Calculated properties

Q: What does PET-OMat-S (machine-learned potential) give for cubic Fe3 V4 W1 [Im-3m, No. 229]?
A: The enthalpy of formation is -0.09 eV atom⁻¹.

Task: estimate the HSE12 result for monoclinic HfO2 [P21/c].
Answer: calculated minimum direct band gap 6.220 eV
Experimentally, it has a smallest direct gap of 5.61 eV (monoclinic, powder, 300 K, diffuse reflectance).

Task: estimate the r2SCAN result for SiO2 [C2] (-2.4% biaxial strain in the (010) plane, other dimensions held).
Answer: elastic strain energy 4.383 meV per atom and average in-plane stress (tensile positive) -1.953 GPa

Q: What does r2SCAN give for HfSiO4 [I41/amd]?
A: The unit-cell edge length a is 6.556 Å, the c lattice constant is 5.966 Å, the theoretical density is 7.009 g/cc, the mean nearest-neighbour distance is 1.704 Å, the shortest O nearest-neighbour distance is 1.624 Å and the distance from oxygen to the furthest atom in its first coordination sphere is 1.624 Å.
Measurements on HfSiO4 (I41/amd) find a = 6.57, c = 5.96 Å (hafnon) and a density of 7 g/cm³ (hafnon, zircon type).

Q: What does HSE06 give for cubic Ag1 Pd2 Zn1 [Fm-3m, No. 225] (8 GPa)?
A: The minimum optical phonon frequency ω_min at the Γ point (imaginary modes negative) is 159.2 cm^-1.

Task: estimate the PET-OMat-S (machine-learned potential) result for tetragonal Cu1 Hf1 Sc1 [P4/mmm, No. 123].
Answer: minimum optical phonon frequency ω_min at the Γ point (imaginary modes negative) 56.93 cm^-1

Q: What does r2SCAN give for beta-Ga2O3 [C2/m] (-4.5% biaxial strain in the (001) plane, other dimensions held)?
A: The calculated band gap is 3.63 eV.
Experimentally, unstrained Ga2O3 (C2/m) has a band gap of 4.8 eV (approximate).

Q: What does rVV10 give for monoclinic S1 Se2 [C2, No. 5] (biaxially strained by +1% in the (010) plane, cell otherwise fixed) (remark: doubtful: it relaxed to a cell whose proportions differ from the given one's by over 8%)?
A: The minimum optical phonon frequency ω_min at the Γ point (imaginary modes negative) is 114.4 cm^-1.

Q: What does PBEsol give for GaBAs2 [P3m1] (+2.4% biaxial strain in the (0001) plane, other dimensions held)?
A: The calculated band gap is 0.00 eV.

Task: estimate the MS0 result for monoclinic B6 Mo2 Ta3 W1 [C2, No. 5].
Answer: V/N 10.6 Å³/atom

Q: What does r2SCANh give for InN [F-43m] (-2.4% biaxial strain in the (001) plane)?
A: The calculated minimum direct band gap is 0.406 eV.
Measurements on unstrained InN (zincblende, F-43m) find a band gap of 0.61 eV (direct).

Task: estimate the r2SCAN result for orthorhombic ordered Al0.75Ga0.25P0.5As0.5 [Amm2, No. 38].
Answer: maximum phonon frequency at Γ (simulation cell) 421.7 cm^-1